Compound; Symmetry; System; expt.; Theory; Remark; Result
tetragonal CuO; No. 131; (101) face, d_slab = 10.1 Å; CuO (C2/c): work function = 5.34 eV (photoemission); revPBE+D3(BJ); -; electron work function 5.17 eV
monoclinic ZrO2; -; (001) face, d_slab = 8.0 Å; -; HSEsol; doubtful: the cells may differ in a second way, such as a distortion that only some of them made, so their differences needn't come from the stated change; ionization potential 8.23 eV
orthorhombic ordered Sc0.5Ga0.5N; No. 26; -; -; GGA-PBEsol; -; calculated energy band gap 2.47 eV
bcc Mo; -; substitutional Ni impurity, substitution level 1/32; -; MACE-MPA-0 (machine-learned potential); -; substitution energy E_sub 0.85 eV
HfZrC2; Pmmn; (010) surface, 7.0 Å film; -; GGA-PBE; -; calculated energy band gap 0.00 eV
MnS2; P-1; sheet, 2 layers; -; GGA-PBE; doubtful; ionization potential 5.51 eV
rhombohedral InGaO3; No. 148; (0001) face, d_slab = 14.3 Å; -; MACE-MPA-0 (machine-learned potential); -; γ_surf 1.20 J/m²
alpha-NaFeO2-type KBiS2; -; -; KBiS2 (alloy, Fm-3m): band gap = 1.23 eV (diffuse reflectance); HSE06@PBE; -; calculated minimum direct energy gap 2.445 eV
rhombohedral GaAlO3; No. 148; (0001) face, d_slab = 4.4 Å; -; PET-OMAD-S+D3(BJ) (machine-learned potential); -; γ_surf 1.61 J/m²
WGeSi; Cmcm; (010) surface, 12.1 Å film; -; r2SCAN meta-GGA; doubtful: it includes the strain energy of another functional's geometry; γ_surf 2.03 J/m²
tetragonal CoNiSi4; No. 141; -; -; GGA-PBE; -; "a 5.399 Å; c 10.75 Å; density 4.874 g cm⁻³; average nearest-neighbor distance 2.327 Å; shortest interatomic contact 2.324 Å"
GaTa4Se8; F-43m; Nb substituting for Ta, 6.25% Nb; -; r2SCAN meta-GGA; doubtful: the cells may differ in a second way, such as a distortion that only some of them made, so their differences needn't come from the stated change; "a 10.46 Å; mean distance between the dopant and its 9 nearest neighbours 2.781 Å; relative change in mean atomic volume 0.273 %"
cubic ordered Mg0.75Zn0.25O; No. 221; -; -; GGA-PBEsol; -; a 4.230 Å
Ga2SeS; Pmn21; (100) surface, 9.3 Å film; -; PBE0@PBE; -; EA 3.48 eV
trigonal Cd2MnS3; No. 156; P on the S site (next to 3 Cd and 1 Mn), substitution level 1/12; -; GGA-PBE; not the ground state; substitution energy E_sub 1.76 eV
monoclinic Hf2Zr3MoN6; No. 6; neutral antisite Zr on the Hf sublattice (site 2 of 2), supercell size: 24 atoms; -; GGA-PBEsol; -; "average nearest-neighbor outward relaxation at the defect site 0.020 Å; maximum atomic displacement in the host lattice 0.022 Å"